Simulation summary

1. trigonal IrO6RbSb (P312, no. 149): r2SCAN volume 16.9 Å³/atom
2. SnPtNi6 (P4/mmm): r2SCAN volume 12.2 Å³/atom
3. rhombohedral S2Se2Sn7Te3 (R-3m, no. 166), (0001) in-plane biaxial strain of +1.2%: PET-OMat-S (machine-learned potential) volume 29.2 Å³/atom
4. cubic antiperovskite Ca3GeO (Pm-3m, no. 221), (001) in-plane biaxial strain of +2%: WC volume 21.0 Å³/atom; vs experimental value: unstrained Ca3GeO (Pm-3m): volume 21.14 Å³/atom (diffraction)
5. Fe3Ni (Cmmm): MS0 volume 11.3 Å³/atom
6. cubic Cu3La3Sb4 (I-43d, no. 220), under 2 GPa: PBEsol volume 22.6 Å³/atom
7. hexagonal As2CaIn2 (P63/mmc, no. 194): optB88-vdW volume 27.7 Å³/atom
8. orthorhombic RuSiTi (Pnma, no. 62): r2SCAN volume 14.4 Å³/atom; vs experimental value: RuSiTi (Ima2): volume 14.16 Å³/atom (diffraction)
9. orthorhombic CSiTa3 (Cmcm, no. 63): SOGGA11 volume 14.6 Å³/atom
10. rhombohedral ordered Cd0.6Zn0.4Se0.4Te0.6 (R3m, no. 160): Stillinger-Weber (force field) volume 29.2 Å³/atom
11. Cd2Si2PAs3 (Cm), P1 order with 50% unlike pairs: PBEsol volume 23.3 Å³/atom
12. WP4 (C2/c): r2SCAN volume 16.3 Å³/atom
13. inverse Heusler FeGaTi2 (F-43m, no. 216), uniaxial [111] strain of -1.2%: r2SCAN volume 13.7 Å³/atom
14. monoclinic AgCo6 (C2/m, no. 12): PBEsol volume 11.4 Å³/atom
15. orthorhombic AuTa4 (Fmmm, no. 69), (001) in-plane biaxial strain of +0.8%: MACE-MPA-0 (machine-learned potential) volume 18.3 Å³/atom
16. LuNi2 Laves phase (Fd-3m): optPBE-vdW volume 14.9 Å³/atom; vs experimental value: volume 14.81 Å³/atom (diffraction)
17. Hf3ZrO8 (Amm2), +2% biaxial strain in the (001) plane: PBEsol volume 11.3 Å³/atom
18. Fe2InS2 (I4/mmm): AM05 volume 16.6 Å³/atom
19. orthorhombic Ag3Ir3Ru2 (Pmm2, no. 25): PBEsol volume 14.7 Å³/atom
20. wolframite-type nickel(II) molybdate: PBEsol volume 10.2 Å³/atom
21. triclinic Cu2In2MgS5 (P1, no. 1), P1 site ordering: r2SCAN volume 21.5 Å³/atom
22. ZnTiN2 (Pna21): r2SCAN volume 12.0 Å³/atom
23. tetragonal Si2W3 (P4/mbm, no. 127): PBEsol volume 14.2 Å³/atom
24. cubic F6FeNb (Fm-3m, no. 225), under 3 GPa: PET-OMat-S (machine-learned potential) volume 16.4 Å³/atom; vs experimental value: F6FeNb (R-3) at ambient pressure: volume 14.92 Å³/atom (diffraction)
25. triclinic Hg2S6SnZn3 (P1, no. 1): r2SCAN volume 23.4 Å³/atom
26. tetragonal Hf2RuTi (P4/mmm, no. 123), (001) in-plane biaxial strain of -1.5%: OFR2 volume 17.7 Å³/atom
27. orthorhombic MoPt2 (Immm, no. 71), (010) in-plane biaxial strain of +1%: MS-PBEl volume 15.0 Å³/atom; vs experimental value: unstrained MoPt2 (Immm): volume 15.06 Å³/atom (diffraction)
28. tetragonal Ba3N2NiO (P4/mmm, no. 123): PBEsol volume 20.6 Å³/atom
29. Ta2Nb2Cr6CoNi (P2/m): HSEsol volume 12.9 Å³/atom
30. hexagonal AgCaSb (P-6m2, no. 187): GAM (remark: doubtful: it relaxed to a cell whose proportions differ from the given one's by over 8%) volume 27.2 Å³/atom; vs experimental value: AgCaSb (Pnma): volume 24.75 Å³/atom (diffraction)
31. trigonal NiPtRu4 (P3m1, no. 156): PBEsol volume 13.2 Å³/atom
32. triclinic F6FeGe2 (P-1, no. 2): rev-vdW-DF2 volume 15.8 Å³/atom